ThSe2Cl2 in C2/m, sheet, 3 layers; HSE12; calculated smallest direct gap: 2.587 eV; hole mass (harmonic mean over directions): 2.879 m_e
Cs2UO4 in I4/mmm, (100) surface, 4.4 Å film; HSEsol; calculated smallest direct gap: 3.701 eV
CuBaAs (001) surface in P213, #198, film 9.9 angstroms in thickness; HSEsol; calculated smallest direct gap: 1.693 eV
Ga5NPAs3 in Imm2, #44; HISS; calculated smallest direct gap: 1.197 eV
SnSrS2 (100) surface in Pmn21, #31, film 8.3 angstroms in thickness; HSE06; calculated smallest direct gap: 2.001 eV
BiCdKCl6 (11-20) surface in P312, #149, film 13.8 angstroms in thickness; HSE12s; calculated smallest direct gap: 4.615 eV
Bi2CaO4 (010) surface in C2/m, #12, film 8.8 angstroms in thickness; r2SCAN+D3(BJ)-ATM; calculated smallest direct gap: 2.489 eV
Zn3MgSSe3 (010) surface in Cm, #8, film 6.0 angstroms in thickness; r²SCAN; calculated smallest direct gap: 2.986 eV
Co2CeGe2 (100) surface in I4/mmm, #139, film 4.0 angstroms in thickness; rMS-RPBEl; calculated smallest direct gap: 0.628 eV
In4P3As in P3m1, (11-20) surface, 8.4 Å film; PBEsol; calculated smallest direct gap: 1.404 eV
Cd3STe2 (100) surface in Imm2, #44, film 11.1 angstroms in thickness; HSE06; calculated smallest direct gap: 2.176 eV
Ga3Al2P5 in C2, (100) surface, 8.6 Å film; HSE06; calculated smallest direct gap: 1.902 eV
BaO3 in Aea2; HSEsol+SOC; calculated smallest direct gap: 4.185 eV
romarchite (SnO), freestanding sheet, 3 layers thick; rev-vdW-DF2; calculated smallest direct gap: 1.935 eV [expt.: bulk SnO (P4/nmm): smallest direct gap 2.27 eV]
HgBaAsF (100) surface in P4/nmm, #129, film 4.4 angstroms in thickness; HSE06; calculated smallest direct gap: 1.155 eV
Al2GaAsSb2 (100) surface in I-4m2, #119, film 4.2 angstroms in thickness; HISS; calculated smallest direct gap: 2.133 eV
MgHgS2 in Pmc21; HSEsol; calculated smallest direct gap: 2.098 eV
SnPb4S5 (100) surface in I4/m, #87, film 9.3 angstroms in thickness; HISS+SOC (remark: doubtful: the cells may differ in a second way, such as a distortion that only some of them made, so their differences needn't come from the stated change); calculated smallest direct gap: 1.512 eV
Ga4TeSeS2 in Pm; LDA; calculated smallest direct gap: 0.928 eV
valentinite (Sb2O3), (001)-oriented surface, film 5.4 angstroms in thickness; r²SCAN; calculated smallest direct gap: 0.817 eV [expt.: bulk Sb2O3 (Pccn): band gap 3.32 eV (powder, UV-Vis diffuse reflectance)]
Sc2S2Te (010) surface in Immm, #71, film 10.1 angstroms in thickness; HISS; calculated smallest direct gap: 2.631 eV
BeHg2Te3 in Cmc21, (100) surface, 19.6 Å film; LDA; calculated smallest direct gap: 0.771 eV
Na2HgSnSe4 in I-4, (100) surface, 16.8 Å film; HSE06; calculated smallest direct gap: 2.195 eV
Cu2TeSe3 (010) surface in Cc, #9, film 11.4 angstroms in thickness; HSE12; calculated smallest direct gap: 1.387 eV
RbAgO2 in C2/c, (100) surface, 13.1 Å film; r²SCAN; calculated smallest direct gap: 1.161 eV
IrAgCs2Cl6 (110) surface in Fm-3m, #225, film 10.7 angstroms in thickness; sX-LDA; calculated smallest direct gap: 1.496 eV
AlInS2 (010) surface in Ima2, #46, film 13.5 angstroms in thickness; HSE06; calculated smallest direct gap: 1.809 eV
Sb4S3Se3 in Pmc21, sheet, 2 layers; HSE06@PBE; calculated smallest direct gap: 1.624 eV [expt.: Sb4S3Se3 (alloy, Pnma): band gap 1.33 eV (nanostructure, optical absorption)]
AlIn2NAs2 (100) surface in I-4m2, #119, film 7.9 angstroms in thickness; HSE06; calculated smallest direct gap: 0.547 eV
In5NP2As2 (010) surface in Cm, #8, film 4.1 angstroms in thickness; PBEsol; calculated smallest direct gap: 1.697 eV
NaRbSe (100) surface in P4/nmm, #129, film 9.6 angstroms in thickness; PBEsol; calculated smallest direct gap: 1.790 eV
TiBaS4 (001) surface in C2/c, #15, film 5.6 angstroms in thickness; HSE06; calculated smallest direct gap: 2.608 eV